Computed values

GeS₂ (Fd3̄m) / r²SCAN / r2SCAN-BTE phonon thermal conductivity at 300 K, maximised over all directions 5.08 W/m·K
Sn₇Ti₃O₂₀ (Cmmm) / Boltzmann equation in r²SCAN / coherence fraction κ_C/(κ_P + κ_C) at 300 K from r2SCAN BTE calculations 5.13 % / lattice thermal conductivity anisotropy ratio κ_max/κ_min at 300 K (BTE, r2SCAN) 1.28 / lattice thermal conductivity along the least conductive direction at 300 K (BTE, r2SCAN) 14.61 W/m·K / average relative linewidth ⟨Γ/ω⟩ at 300 K from the r2SCAN phonon Boltzmann equation 1.45 % / orientation-averaged phonon thermal conductivity at 300 K from r²SCAN Boltzmann transport calculations 16.26 W/m·K / direction-averaged κ_L (r2SCAN, 300 K, 20 nm grains) 5.65 W/m·K
V₂U₂O₁₁ (P2₁/c) / r²SCAN / calculated band gap 2.48 eV
ZrTe₄ (P2₁/m) / r²SCAN+rVV10 / density 6.15 g cm⁻³ / ΔE vs. competing phases 13 meV per atom / atomisation energy per atom 3.83 eV per atom
V₅Si₃N (P6₃/mcm), (213̄2) facet / r²SCAN / work function Φ 4.21 eV
monoclinic MoGd₂O₆ / r²SCAN+U with independent particles and r²SCAN+U's gap / polarization anisotropy of the absorption onset 0.09 eV / high-frequency dielectric constant ε_∞ in the independent-particle approximation 5.12 / absorption coefficient at 589 nm 0.00 per μm / theoretical maximum solar cell efficiency for a film 100 nm thick 2.6 %
β-MoMgO₄ / HSE / V/N 13.4 Å³ per atom; vs observed: volume = 13.23 Å³/atom (293 K, diffraction)
ZrCu₂Cs₂Se₄ (C222) / r²SCAN+rVV10 / shear modulus G 20 GPa / elastic modulus (E) 50 GPa
Ag₃Cu₂Li₄ (P1̄) / phonons alone in r²SCAN, at 300 K / conduction-electron mean free path at 300 K calculated with r2SCAN plus any correction for spin-orbit interaction 13.5 nm / r2SCAN electron-phonon resistivity at 300 K, SOC-corrected where applicable 8.67 μΩ cm
InI2 (Pnna) / HSEsol / calculated band gap 2.30 eV
Zr3SnO8 (P-1), wavelength: 193, thickness: 1000, diameter: 30, bias: 2, gap: HSE06, bands: semilocal / a photodiode's simulation (drift-diffusion, with HSE06's gap and AMSET on r²SCAN's bands) / photodetector bandwidth 5.60 GHz / QE at 193 nm 100 % / η × f_3dB 5.60 GHz / J_sat 1315.4 A/cm²
SnKO₂ (P2₁/c) / r²SCAN+rVV10 / K_0 27 GPa
CaSr₂BN₃ (P4/mmm) / HSE / calculated direct band gap 1.75 eV / density 3.84 g cm⁻³ / ΔE vs. competing phases 16 meV per atom
ZnSrCl₄ (I4₁/a) / r²SCAN+rVV10 / lattice thermal conductivity along the a axis at 300 K from the Boltzmann transport equation with r2SCAN 1.57 W/m·K / phonon thermal conductivity along b at 300 K from r²SCAN Boltzmann transport calculations 1.57 W/m·K / c-axis lattice thermal conductivity at 300 K from the Boltzmann transport equation with r2SCAN 1.29 W/m·K / Λ at κ_cum/κ_L = 0.5 (r2SCAN phonon BTE, 300 K) 17.4 nm / lattice contribution to the thermal conductivity at 300 K (directional average, single isotope per element, r2SCAN + BTE) 1.49 W/m·K / 4-phonon to total scattering rate ratio for heat-carrying modes (phonon BTE, r2SCAN, 300 K) 12.0 %
Sc2SiSe (I41/amd), temperature: 300, grain: 20 / r²SCAN+rVV10 / 4-phonon to total scattering rate ratio for heat-carrying modes (phonon BTE, r2SCAN, 300 K) 8.8 % / Λ at κ_cum/κ_L = 0.5 (r2SCAN phonon BTE, 300 K) 34.7 nm
CuLaBaTe₃ (Pnma) / perturbation theory (r²SCAN) / optical dielectric constant (AMSET input) 7.6
ordered BeTe₀.₇₅Se₀.₂₅ (P4̄3m) / r²SCAN+rVV10 / K_0 65 GPa
Pd₇Np (Fm3̄m) / GGA-PBEsol / magnetization M 0.34 μ_B/atom
CrHfB₄ (Cmmm) / r²SCAN / ΔH_f -0.69 eV per atom
Au₄Sr₂Na (R3̄m) / r²SCAN / shear modulus G 17 GPa / elastic modulus (E) 46 GPa
CaHfB₂O₆ (R3̄) / r²SCANh / ε_s 10.3
Al₂InN₃ (Cmc2₁), gap: HSE06, wavelength: 589, thickness: 500 / r²SCAN with independent particles and HSE06's gap, where absorption reaches 1 per μm / photon energy at which the absorption coefficient reaches 1 μm⁻¹ 3.56 eV
GaTi₅Sb₃ (P6₃/mcm) / r²SCAN / density 6.98 g cm⁻³ / ΔE vs. competing phases -36 meV per atom / atomisation energy per atom 4.39 eV per atom / D(E_F) 0.53 per eV per atom
YTlTe₂ (R3̄m) / perturbation theory (r²SCAN) / optical dielectric constant (AMSET input) 8.9
Mg₃Sr₂H₁₀ (C2/m) / DD-r²SCANH with spin-orbit coupling / energy by which the lowest direct gap exceeds the band gap with the DD-r2SCANH functional 0.31 eV
Bi₅InHg₂ (Cm) / r²SCAN+rVV10 / shear modulus G 8 GPa / elastic modulus (E) 21 GPa
InZr₃ (P6₃/mmc), (0001) facet / r²SCAN / work function Φ 4.03 eV
W₅N₆ (P6₃/mcm), (112̄3) facet / r²SCAN / surface energy γ 2.74 J/m^2
cubic spinel In₂ZnO₄ / Boltzmann equation in r²SCAN / coherence fraction κ_C/(κ_P + κ_C) at 300 K from r2SCAN BTE calculations 2.38 % / lattice thermal conductivity anisotropy ratio κ_max/κ_min at 300 K (BTE, r2SCAN) 1.00 / lattice thermal conductivity along the least conductive direction at 300 K (BTE, r2SCAN) 18.20 W/m·K / average relative linewidth ⟨Γ/ω⟩ at 300 K from the r2SCAN phonon Boltzmann equation 1.50 % / orientation-averaged phonon thermal conductivity at 300 K from r²SCAN Boltzmann transport calculations 18.20 W/m·K
ordered Mg₀.₇₅Zn₀.₂₅S (I4̄2m) / HSE / calculated band gap 4.20 eV
Hg₂KCs₃F₉ (P3̄m1) / G0W0@r²SCAN / quasiparticle band narrowing at the Fermi energy (G₀W₀ on top of r²SCAN) -11 % / G0W0 occupied bandwidth (r2SCAN starting point) 7.72 eV / Z(E_F) from r2SCAN-based G0W0 0.454
o-HfO₂ (Pca2₁) / Boltzmann equation in r²SCAN / coherence fraction κ_C/(κ_P + κ_C) at 300 K from r2SCAN BTE calculations 3.39 % / lattice thermal conductivity anisotropy ratio κ_max/κ_min at 300 K (BTE, r2SCAN) 1.20 / lattice thermal conductivity along the least conductive direction at 300 K (BTE, r2SCAN) 10.26 W/m·K / average relative linewidth ⟨Γ/ω⟩ at 300 K from the r2SCAN phonon Boltzmann equation 1.66 % / orientationally averaged κ_lat at 300 K from r2SCAN 11.02 W/m·K; vs observed: HfO2 (monoclinic, P21/c): thermal conductivity = 1.14 W/(m K)